{"formula": "NaScZn4As4", "sg": "P2/m", "xc": "PET-OMat-S (machine-learned potential)", "remark": "without LO-TO splitting", "highest phonon wavenumber at q = 0 (without LO–TO splitting) [1/cm]": 221}
{"formula": "Hg2SnSe2Te", "sg": "Imm2, orthorhombic", "xc": "r²SCAN", "calculated band gap [eV]": 0.00}
{"formula": "spinel V3O4", "case": "+2.4% (001) biaxial strain", "xc": "GGA-PBEsol", "remark": "doubtful: the cells may be in different spin or electronic states, so their differences needn't come from the stated change", "d_min(V–first shell) [angstrom]": 1.925}
{"formula": "InGa2P3", "sg": "P3m1, trigonal", "case": "+0.5% (0001) biaxial strain", "xc": "GLLB-SC", "calculated minimum direct band gap [eV]": 1.846}
{"formula": "GaS", "case": "two-dimensional structure", "xc": "GGA-PBEsol", "EA [eV]": 3.70}
{"formula": "Pt2Mo-type VNi2", "sg": "Immm, orthorhombic", "case": "-1% strain applied along the [100] axis", "xc": "PET-OMAD-S (machine-learned potential)", "strain energy Es [meV per atom]": 0.785, "stress along the uniaxial loading direction (positive for tension) [GPa]": -2.406}
{"formula": "cubic perovskite BaTiO3", "case": "-2% (001) biaxial strain", "xc": "WC", "volume per atom [Å³ per atom]": 12.3, "measured": "unstrained BaTiO3 (Pm-3m): volume 12.86 Å³/atom (diffraction)"}
{"formula": "β-SbO2", "case": "+1.5% strain applied along the [100] axis", "xc": "GGA-PBEsol", "strain energy Es [meV per atom]": 1.958, "stress along the uniaxial loading direction (positive for tension) [GPa]": 3.223}
{"formula": "CoNiGeSi", "sg": "Pmm2, orthorhombic", "case": "+1.6% strain applied along the [001] axis", "xc": "PET-OMat-S (machine-learned potential)", "remark": "doubtful: it relaxed to a cell whose proportions differ from the given one's by over 8%", "strain energy Es [meV per atom]": 2.172, "stress along the uniaxial loading direction (positive for tension) [GPa]": 3.674}
{"formula": "Bi2Te3", "case": "sheet", "xc": "GGA-PBEsol", "min. optical phonon freq. at Γ (imag. as negative) [1/cm]": 36.98}
{"formula": "half-Heusler CoMnSb", "sg": "F-43m, cubic", "xc": "GGA-PBEsol", "volume per atom [Å³ per atom]": 15.7}
{"formula": "Pb2HfSnO6", "sg": "P4/mmm", "xc": "MS2", "remark": "doubtful: it includes the strain energy of another functional's geometry", "E_form [eV/atom]": -2.12}
{"formula": "LaMn2C", "sg": "P6222", "xc": "GGA-PBE", "unit-cell edge length a [angstrom]": 5.188, "unit-cell parameter c [angstrom]": 7.796}
{"formula": "w-AlN", "case": "+0.75% (0001) biaxial strain", "xc": "GGA-PBEsol", "strain energy Es [meV per atom]": 1.618, "average of the two in-plane principal stresses (tension taken as positive) [GPa]": 3.276}
{"formula": "ordered KCl0.5Br0.5", "sg": "R-3m, rhombohedral", "case": "-0.5% (0001) biaxial strain", "xc": "GGA-PBEsol", "remark": "doubtful", "direction-averaged hole mass mh (harmonic mean) [m_0]": 1.607}
{"formula": "InCuGa2O4", "sg": "P-6m2, hexagonal", "case": "strained +3.38% in shear between [0001] and [11-20]", "xc": "GGA-PBEsol", "mean nearest-neighbour (NN) spacing [angstrom]": 1.971, "d_min(O–first shell) [angstrom]": 1.844, "longest O–neighbour distance in the first coordination sphere [angstrom]": 2.257}